C₆BrCl₂N₃O₆ in C2, at a pressure of 1.5 GPa | r²SCAN+D3(BJ)-ATM | calculated band gap 2.63 eV
post-perovskite CaRhO₃ | DFT-r2SCAN | unit-cell edge length a 3.114 Å | unit-cell edge length b 9.815 Å | unit-cell parameter c 7.296 Å | mass density 5.689 g/cm3 | average distance from each atom to its closest neighbor 2.062 Å; vs experiment: a = 3.101, b = 9.855, c = 7.264 Å (powder X-ray diffraction, on the paper's own axes)
ZrSeTe in P3m1, +2.4% biaxial strain in the (0001) plane | DFT-HSE06 | average DOS within approximately ±0.2 eV of the Fermi level 0.105 states/eV per atom
MnPtTe in R3m, -1% uniaxial strain along [1-100] | DFT-HSE06 | total magnetic moment per atom 0.00 μB per atom
Co4Pd5In in P4/mmm | DFT-PBEsol | wavenumber of the lowest-lying optical phonon at the Brillouin zone centre (negative if imaginary) 52.13 cm⁻¹
TiSn₃S₈ in P3m1 | SevenNet-l3i5+D3(BJ) (machine-learned potential) | heat of formation -0.73 eV/atom
AuAlS2 in I-42d | DFT-r2SCAN | V/N 20.8 Å³ per atom
Zn2B2SiO7 in P-421m | SCAN (remark: doubtful: it includes the strain energy of another functional's geometry) | heat of formation -2.36 eV/atom
IrRh₂CoAl₄ in R-3m | MACE-MPA-0 (machine-learned potential) (remark: without LO-TO splitting) | highest-frequency Γ mode without LO–TO splitting 333 cm⁻¹
Sr₄GaSi₃ in Pmm2, [001] axis strained uniaxially by -0.5% | MS-B86bl | average DOS within approximately ±0.2 eV of the Fermi level 0.278 states/eV per atom
wurtzite MgS | DFT-HSE06 | calculated min. direct gap 4.547 eV
MgCd₄S₄Te in R3m, +2.4% uniaxial deformation along [0001], cell otherwise fixed | DFT-PBEsol | ΔE vs. the undeformed cell 3.842 meV atom⁻¹ | uniaxial stress σ (positive in tension) 1.973 GPa
SrIr₃Ga₂ in P6/mmm | DFT-PBEsol | Hill-averaged shear modulus G_H 79.19 GPa | Hill-averaged Young's modulus 205.4 GPa | C11 258.2 GPa | C12 94.93 GPa | C13 132.2 GPa | C33 296.9 GPa
Be₂HgZn₂Te₅ in I-4m2 | TASK | calculated min. direct gap 2.058 eV
WSSe in Pm, +2.25% uniaxial deformation along [001], cell otherwise fixed | DFT (LDA) | calculated min. direct gap 1.321 eV; vs experiment: WSSe (alloy, P63/mmc): optical gap 1.77 eV (1 layer, micro-photoluminescence peak)
CuAuLi₈ in I4₁/a, biaxially strained by +1% in the (001) plane | DFT-r2SCAN | unit-cell edge length a 8.889 Å | unit-cell parameter c 8.151 Å | mass density 3.259 g/cm3 | average distance from each atom to its closest neighbor 2.740 Å | distance from gold to the closest atom in its first coordination shell 2.795 Å | d_max from Au to its first coordination shell 2.807 Å
PuNi₂Si₂ in I4/mmm | r²SCAN+SOC | total magnetic moment per atom 0.04 μB per atom
Sr₂Pd₂TeSeO₁₂ in C2 | HSE03 | calculated min. direct gap 3.238 eV | harmonic average of the effective mass of holes over crystal directions 2.827 mₑ
C7H9N in Fdd2 | r²SCAN+D3(BJ) | V/N 9.0 Å³ per atom; vs experiment: volume 9.48 Å³/atom (120 K, diffraction)
CTe₂ in Pnma | B3LYP | calculated band gap 1.96 eV
Zr₂HfS₂Se₄ in P3m1, biaxially strained by +0.75% in the (0001) plane | r²SCAN+rVV10 | V/N 24.8 Å³ per atom
Cu₂AlBSe₄ in I-4 | PBEsol+D3 | harmonic average of the effective mass of holes over crystal directions 0.407 mₑ
Ga₄P₂AsSb in P3m1, biaxially strained by -1.5% in the (0001) plane | GFN1-xTB (tight binding) | V/N 23.8 Å³ per atom
WMnFeGa in F-43m | DFT-r2SCAN | heat of formation 0.07 eV/atom